{"formula": "orthorhombic CoPtNi2Si5", "sg": "Imm2, #44", "xc": "PBEsol", "volume per atom [Å3/atom]": 13.2}
{"formula": "triclinic Fe8Pt6CoPd", "sg": "P-1, #2", "case": "P = 10 GPa", "xc": "PBEsol", "volume per atom [Å3/atom]": 12.6}
{"formula": "tetragonal Cd2Pb2SnSe5", "sg": "I4/mmm, #139", "case": "P = 4 GPa", "xc": "r²SCAN", "volume per atom [Å3/atom]": 24.9}
{"formula": "trigonal Co3SiGe2", "sg": "P-3m1, #164", "xc": "PET-OMat-S (machine-learned potential)", "volume per atom [Å3/atom]": 12.0}
{"formula": "tetragonal Sc4RuCo", "sg": "I422, #97", "xc": "r²SCAN", "volume per atom [Å3/atom]": 19.2}
{"formula": "trigonal Ga2AlNSb2", "sg": "P3m1, #156", "xc": "SevenNet-0 (machine-learned potential)", "volume per atom [Å3/atom]": 23.4}
{"formula": "monoclinic Sc2GeO5", "sg": "C2/c, #15", "case": "under uniaxial strain of +2% in the [010] direction", "xc": "r²SCAN", "volume per atom [Å3/atom]": 12.8, "measured": "unstrained Sc2GeO5 (C2/c): volume 12.69 Å³/atom (diffraction)"}
{"formula": "tetragonal Fe2AgMg3", "sg": "P4/mmm, #123", "xc": "HSE06", "remark": "doubtful", "volume per atom [Å3/atom]": 17.3}
{"formula": "MgPb2Sn2Se5", "sg": "R3m", "xc": "PET-OMAD-S (machine-learned potential)", "volume per atom [Å3/atom]": 26.0}
{"formula": "tetragonal Pb3Sc2O6", "sg": "I4/mmm, #139", "xc": "SG4", "volume per atom [Å3/atom]": 15.2}
{"formula": "tetragonal CsAgCdSe2", "sg": "I-4m2, #119", "xc": "PBEsol", "volume per atom [Å3/atom]": 27.7}
{"formula": "monteponite (CdO)", "case": "under uniaxial strain of -3% in the [001] direction", "xc": "vdW-DF3-opt2", "volume per atom [Å3/atom]": 13.2, "measured": "unstrained CdO (Fm-3m): volume 12.94 Å³/atom (diffraction)"}
{"formula": "IrAg", "sg": "Pm-3m", "xc": "HSE06", "volume per atom [Å3/atom]": 15.5}
{"formula": "trigonal CsKZn2Bi2", "sg": "P-3m1, #164", "xc": "HSE06", "volume per atom [Å3/atom]": 36.5}
{"formula": "trigonal PdV7Ge4", "sg": "P-3m1, #164", "xc": "PBEsol", "volume per atom [Å3/atom]": 13.4}
{"formula": "Cs2KYBr6", "sg": "Fm-3m", "xc": "PBEsol", "volume per atom [Å3/atom]": 39.4}
{"formula": "monoclinic HgZn2Te3", "sg": "Cc, #9", "xc": "PET-OMat-S (machine-learned potential)", "volume per atom [Å3/atom]": 31.8}
{"formula": "tetragonal Na3AlF6", "sg": "I4/mmm, #139", "xc": "HSE06", "volume per atom [Å3/atom]": 14.5, "measured": "Na3AlF6 (P21/c): volume 11.75 Å³/atom (diffraction)"}
{"formula": "monoclinic MgMn3SeSTe2", "sg": "Cm, #8", "xc": "PBEsol", "volume per atom [Å3/atom]": 26.9}
{"formula": "orthorhombic AuPd3", "sg": "Cmmm, #65", "case": "P = 4.5 GPa", "xc": "PBEsol", "volume per atom [Å3/atom]": 14.8}
{"formula": "orthorhombic Al4ZrGeSe10", "sg": "Amm2, #38", "xc": "r²SCAN", "volume per atom [Å3/atom]": 24.5}
{"formula": "orthorhombic Fe3CuPtNi7", "sg": "Pmmm, #47", "xc": "SevenNet-0 (machine-learned potential)", "volume per atom [Å3/atom]": 11.6}
{"formula": "orthorhombic NiCuAl2", "sg": "Imm2, #44", "case": "(001) plane strained biaxially by +2%", "xc": "r²SCAN", "volume per atom [Å3/atom]": 13.0}
{"formula": "orthorhombic Ta5Ga6", "sg": "Cmmm, #65", "case": "P = 5 GPa", "xc": "N12", "volume per atom [Å3/atom]": 15.5}